First-principles data

- orthorhombic PdTiTe2 (#31): PBEsol enthalpy of formation -0.59 eV per atom
- tetragonal BaS3 (#113): r²SCAN enthalpy of formation -1.28 eV per atom
- orthorhombic K2PtS2 (#71): r²SCAN+rVV10 enthalpy of formation -1.12 eV per atom
- tetragonal BaMg2SnGe (#107): r²SCAN enthalpy of formation -0.56 eV per atom
- orthorhombic CsAlTiO4 (#44): r²SCAN enthalpy of formation -3.06 eV per atom
- trigonal Li2Rh (#164): PBE enthalpy of formation -0.02 eV per atom
- cubic LiScAl2 (#225): r²SCAN enthalpy of formation -0.26 eV per atom
- tetragonal CsPd4PTe2 (#123): r²SCAN enthalpy of formation -0.54 eV per atom
- orthorhombic CuTl2AlP2 (#72): r²SCAN+rVV10 enthalpy of formation -0.19 eV per atom
- La3YO4F4 (P-43m): r²SCAN enthalpy of formation -4.10 eV per atom
- trigonal TiReTc (#164): r²SCAN enthalpy of formation -0.37 eV per atom
- YGaO (Cmcm): r²SCAN+rVV10 enthalpy of formation -2.31 eV per atom
- SrCo2O4 (P21/m): r²SCAN+U enthalpy of formation -1.83 eV per atom
- hexagonal ThAl2 (#191): PBEsol enthalpy of formation -0.41 eV per atom [measured: formation enthalpy -140 kJ/mol (298 K, direct synthesis calorimetry)]
- Sr2Mg17 (R-3m): r²SCAN enthalpy of formation -0.05 eV per atom
- triclinic Ba5CaC12O12N12 (#2): r²SCAN+rVV10 enthalpy of formation -1.41 eV per atom
- cubic Mg3SiO (#221): HSE06 enthalpy of formation -1.04 eV per atom
- CsNaCo4As4 (P4/mmm): r²SCAN enthalpy of formation -0.34 eV per atom
- trigonal Rb2Mg4P3 (#164): r²SCAN enthalpy of formation -0.68 eV per atom
- SrCu2GeSe4 (I222): r²SCAN+rVV10 enthalpy of formation -0.76 eV per atom
- monoclinic Si2P4O3F2 (#4): r²SCAN+rVV10 enthalpy of formation -1.99 eV per atom
- purple plague (AuAl2): LDA enthalpy of formation -0.50 eV per atom [measured: formation enthalpy -30.2 kcal/mol, or -0.437 eV/atom (298 K)]
- Ta2OsPtSn2 (I-42d): r²SCAN enthalpy of formation -0.44 eV per atom
- monoclinic SnSO4 (#11): r²SCAN enthalpy of formation -1.46 eV per atom [measured: SnSO4 (Pnma): formation enthalpy -887 kJ/mol]